ZrGaAl2 (P4/mmm, tetragonal), substitutional Hf impurity at the Zr site, 1/8 substitution
functional: PBEsol
substitution energy: 0.4 eV

ordered In2S1.5Se1.5 (Pm, monoclinic)
functional: rVV10
calculated widest gap near the Fermi level: 0.310 eV
calculated gap between filled and empty levels: 0.310 eV

IrNiCuAl, slab cut parallel to the (110) plane, roughly 8 Å in thickness, outermost Al sites occupied by Pt
functional: r2SCAN
work function: 5.2 eV

ZrTiN (Pmmn, orthorhombic), substitutional Hf impurity at the Zr site, with 25% hafnium
functional: r2SCAN
lattice constant a: 3.177 Å
lattice constant b: 4.106 Å
lattice constant c: 6.598 Å
mean distance from the doped site to its 2 nearest neighbours: 2.213 Å
change in volume per atom: -0.738 %

NbNiAs (Pnma, orthorhombic)
functional: HSE06
density of states within about 0.4 eV of the Fermi level: 0.234 states/eV per atom

Sc4Ru7Ge6 (Im-3m), Si substituting for Ge, 1 in 12
functional: PBEsol
substitution energy: -0.4 eV

SrAuBi (F-43m)
functional: PBEsol
formation energy: -0.7 eV/atom

GdRuSi (P4/nmm), (100) surface, 8.3 Å film
functional: v2-sregTM
density of states within about 0.2 eV of the Fermi level: 0.777 states/eV per atom
spin polarisation near the Fermi level: -6.51 %
largest spin moment on one atom: 6.890 μB

(100)-oriented ZrCoSi surface (Pnma, orthorhombic), film thickness 16.0 Å
functional: r²SCAN+rVV10
work function: 4.8 eV

Ga2Al2N3P (Cmm2, orthorhombic), neutral antisite Al on the Ga sublattice, simulation box of 32 atoms
functional: HSEsol
calculated widest gap near the Fermi level: 0.779 eV
calculated gap between filled and empty levels: 0.779 eV

(11-20)-oriented ordered ScSe0.5S0.5 surface (P63/mmc, hexagonal), film thickness 7.3 Å
functional: r2SCAN
mean distance to the nearest neighbour: 2.532 Å
distance between the film's outermost nuclei: 5.944 Å
shortest distance between two atoms: 2.452 Å

(10-11)-oriented hexagonal diamond Si surface (P63/mmc, hexagonal), film thickness: 10.3 Å, termination: H
functional: r2SCAN
electron affinity: 3.7 eV

Ti2Sn2SSe7 (P1, triclinic)
functional: rVV10
density of states within about 0.4 eV of the Fermi level: 0.418 states/eV per atom

Zr2NiSi2 (C2/m, monoclinic), substitutional Sb impurity at the Si site (4-fold site), 1/12 substitution
functional: MACE-MPA-0 (machine-learned potential)
substitution energy: 1.3 eV

PtIn5 (I4/mcm)
functional: PET-OMat-S (machine-learned potential)
shear modulus (Hill average): 20.03 GPa
Young's modulus (Hill average): 53.32 GPa
elastic constant C11: 83.51 GPa
elastic constant C12: 27.21 GPa
elastic constant C13: 40.73 GPa
elastic constant C33: 93.03 GPa

BaSrRu2O6 (I-42m, tetragonal), substitutional Bi impurity at the Ru site, 1/6 substitution
functional: r²SCAN+D3(BJ)
density of states within about 0.4 eV of the Fermi level: 0.252 states/eV per atom
spin polarisation near the Fermi level: -64.42 %
net spin moment of the cell: 11.04 μB
largest spin moment on one atom: 1.617 μB

AgCu2 (I4/mmm, tetragonal), neutral vacancy on the Ag sublattice, simulation box of 27 atoms
functional: BEEF-vdW
density of states within about 0.4 eV of the Fermi level: 0.291 states/eV per atom

Pd2Se3 (Cmcm, orthorhombic)
functional: GW (G0W0@r²SCAN)
calculated band gap: 0.7 eV

α-TiCr2, substitutional Mn impurity at the Cr site, 1/16 substitution
functional: PBEsol
substitution energy: -0.5 eV

Mg3MnO4 (I4/mmm, tetragonal)
functional: r2SCAN
remark: not the ground state
volume: 10 Å³/atom

α-PbO2-type SnO2, substitutional Re impurity at the Sn site, 1/8 substitution
functional: AM05
calculated widest gap near the Fermi level: 1.700 eV
calculated gap between filled and empty levels: 0.000 eV
measured: SnO2 (Pbcn): band gap 3.74 eV (film, optical transmission)

LaNi2SnP, slab cut parallel to the (100) plane, ~11 Å thick, indexed on the ordered crystal's axes, outermost La replaced by Y
functional: HSE06
density of states within about 0.2 eV of the Fermi level: 0.463 states/eV per atom

(110)-oriented Ga2NP surface (Pmc21, orthorhombic), film thickness 15.2 Å
functional: LDA
ionization potential: 5.4 eV

TaRhCu4 (F-43m, cubic), neutral antisite Cu on the Ta sublattice, simulation box of 24 atoms
functional: PBEsol
density of states within about 0.4 eV of the Fermi level: 0.510 states/eV per atom

MgZr3 (Pmmn, orthorhombic), neutral Mg interstitial, 32-atom cell, Mg-rich growth conditions
functional: SCAN
remark: doubtful: it includes the strain energy of another functional's geometry
formation energy: 3.1 eV

BaCdBiF (P4/nmm)
functional: r²SCAN+D3(BJ)
formation energy: -2.0 eV/atom

MgFeF4 (C2/c), (001) surface, 7.1 Å film
functional: PBEsol
magnetic moment: 0.7 μB/atom

Sr2Au3Ga4Bi (C222, orthorhombic)
functional: r2SCAN
lattice constant a: 6.402 Å
lattice constant b: 6.446 Å
lattice constant c: 11.05 Å

(001)-oriented Zr3CoGe2 surface (Pnma, orthorhombic), film thickness 15.6 Å
functional: r²SCAN+rVV10
work function: 4.1 eV

Rb2H2SeO2Cl4 (Cmc21, orthorhombic)
functional: DD-RSH-CAM
calculated widest gap near the Fermi level: 5.244 eV
calculated gap between filled and empty levels: 5.244 eV

LaZnSi (P63/mmc, hexagonal)
functional: r²SCAN+SOC
density of states within about 0.4 eV of the Fermi level: 0.564 states/eV per atom

NaGeSbO5 (C2/c, monoclinic), substitutional Ga impurity at the Ge site, 1/6 substitution
functional: r²SCAN+D3(BJ)
substitution energy: 2.1 eV